## skippenite (Bi2TeSe2) in #166
r²SCAN+rVV10 results
atomic volume: 31 Å^3/atom
lab value: volume 29.43 Å³/atom (diffraction)

## CrSBr in I41md
DFT (PBE) results
atomic volume: 22 Å^3/atom

## PbCs2Br6 in #225
DFT (PBE) results
atomic volume: 40 Å^3/atom

## AuAgCl4 in #140
DFT (PBE) results
atomic volume: 25 Å^3/atom
lab value: AuAgCl4 (C2/c): volume 24.88 Å³/atom (diffraction)

## VTa2PN in #63
r2SCAN meta-GGA results
ρ_calc: 11.78 g/cm³
cohesive energy: 6.72 eV/atom
total DOS at the Fermi energy: 0.576 per eV per atom

## Zr6PbBi in F4132
r2SCAN meta-GGA results
ρ_calc: 8.70 g/cm³
E_hull (compound itself excluded from the hull): 34 meV atom⁻¹
cohesive energy: 5.16 eV/atom
total DOS at the Fermi energy: 1.10 per eV per atom

## millerite (NiS)
r2SCAN meta-GGA results
net magnetization: 0.0 Bohr magnetons per atom

## Nb2Se3S in #156
optB86b-vdW results
ρ_calc: 5.86 g/cm³
total DOS at the Fermi energy: 1.016 per eV per atom

## BiZnSrH in #156
r2SCAN meta-GGA results
atomic volume: 23 Å^3/atom

## MnMg6O8 in #225
constrained RPA (on PBEsol's bands without spin) results
Hubbard parameter U of the frontier d bands in the constrained random-phase approximation: 4.0 eV
cRPA Hund's coupling J for the frontier d bands: 0.43 eV
frontier d-band interaction-to-bandwidth ratio U/W (cRPA): 10.08
ratio (cost of electron transfer between two ions)/(orbital broadening by hopping): 13.57

## Pb2P2Se6 in #14
HSE06+D3 results
formation energy from the elements: -0.4 eV/atom

## LiOH·2H2O in #1
r²SCAN+D4 results
formation energy from the elements: -1.2 eV/atom

## CuK2IO6 in #146
r2SCAN meta-GGA results
atomic volume: 14 Å^3/atom

## TiFe2Ba3O9 in #186
r2SCAN meta-GGA results
largest atom-resolved magnetic moment: 3.81 Bohr magnetons
μ_0M_s: 0.00 T
energy change from FM to the most stable non-FM ordering: -2 meV per magnetic atom

## NaNbSe2 in P63/mmc, start: r²SCAN
G₀W₀@r²SCAN results
lowest direct QP gap from one-shot GW starting from r2SCAN: 1.62 eV
energy difference between the lowest direct and fundamental quasiparticle gaps (G₀W₀, r²SCAN starting point): 0.62 eV

## NiLiO2 in #2
r2SCAN meta-GGA results
atomic volume: 8 Å^3/atom

## Si3B4O12 in #146
HSE06 hybrid DFT results
calculated energy band gap: 7.9 eV

## SCl3F3 in I-4
r²SCAN+D4 results
ρ_calc: 1.86 g/cm³
E_hull (compound itself excluded from the hull): 77 meV atom⁻¹

## SnCs2Sb2S6 in #147
r²SCAN+rVV10 results
shear modulus: 16 GPa
Young's modulus: 41 GPa

## Y2MnFeO6 in P31m
r²SCAN+U results
remark: the magnetic order is undecided
net magnetization: 0.0 Bohr magnetons per atom

## V3Re2F15 in C2
r²SCAN+U results
largest atom-resolved magnetic moment: 2.17 Bohr magnetons
μ_0M_s: 0.08 T
energy change from FM to the most stable non-FM ordering: -76 meV per magnetic atom

## Cu4SiO4 in I-4m2
r2SCAN meta-GGA results
net magnetization: 0.0 Bohr magnetons per atom

## CaGa2N2 in P63/mmc
HSE06 hybrid DFT results
calculated energy band gap: 2.4 eV

## NiTa2B2H in #127
r2SCAN meta-GGA results
atomic volume: 10 Å^3/atom

## BiK3O4 in #31
DFT (PBE) results
ρ_calc: 3.37 g/cm³
E_hull (compound itself excluded from the hull): 6 meV atom⁻¹
cohesive energy: 3.50 eV/atom

## BaYbTe2 in R-3m
DFT (PBE) results
formation energy from the elements: -1.6 eV/atom

## calcite CaCO3 in #167
r²SCAN+rVV10 results
atomic volume: 12 Å^3/atom
lab value: volume 12.25 Å³/atom (295 K, diffraction)

## PtNiGe in #62
r2SCAN meta-GGA results
calculated energy band gap: 0.0 eV

## Hg5Ba4O8I2 in #12
r2SCAN meta-GGA results
net magnetization: 0.0 Bohr magnetons per atom

## PdCoAgCl6 in #8
r²SCAN+U results
formation energy from the elements: -0.7 eV/atom

## SnHg2AuPd4 in #123
r2SCAN meta-GGA results
net magnetization: 0.0 Bohr magnetons per atom

## Ra2BiTaO6 in R-3
HSE06 hybrid DFT results
net magnetization: 0.0 Bohr magnetons per atom